DFT results

Y2ScInO in P4/mmm, no. 123
functional: r2SCAN meta-GGA
bulk resistivity at room temperature: 60.0 μΩ-cm

LiGa2Ge in P4/mmm, no. 123
functional: DFT (PBEsol)
density of states within about 0.2 eV of the Fermi energy: 0.303 states/eV per atom
VRH shear modulus G: 18.14 GPa
Hill Young's modulus EH: 49.25 GPa
C11: 78.75 GPa
C12: 42.62 GPa
C13: 46.80 GPa

wurtzite CdSe in P63mc, +2% biaxial strain in the (10-10) plane, other dimensions held
functional: HSE06 hybrid DFT
calculated band gap: 1.41 eV
experiment: unstrained CdSe (α, P63mc): band gap 1.74 eV (298 K)

ZnCd3O4 in Pm-3m, no. 221
functional: HSE06 hybrid DFT
calculated band gap: 0.87 eV
experiment: ZnCd3O4 (alloy, Fm-3m): optical gap 2.8 eV

Pd2In3 in P-3m1, no. 164, +1% uniaxial strain along [11-20]
functional: HISS
calculated band gap: 0.00 eV

AgCu2PS4 in Pmn21, no. 31, +2.4% uniaxial strain along [010]
functional: DFT (PBEsol)
calculated direct gap Eg,dir: 1.164 eV

Al4BP5 in R3m, no. 160
functional: DFT (PBEsol)
remark: without LO-TO splitting
maximum zone-center phonon frequency (no LO-TO splitting): 704 cm⁻¹

Ca2CuO3 in Immm, no. 71, +2% biaxial strain in the (100) plane, other dimensions held
functional: PBEsol+DMFT
maximum dynamically screened moment of a d shell in the paramagnetic state: 0.771 μB
maximum instantaneous local moment of a d shell: 0.913 μB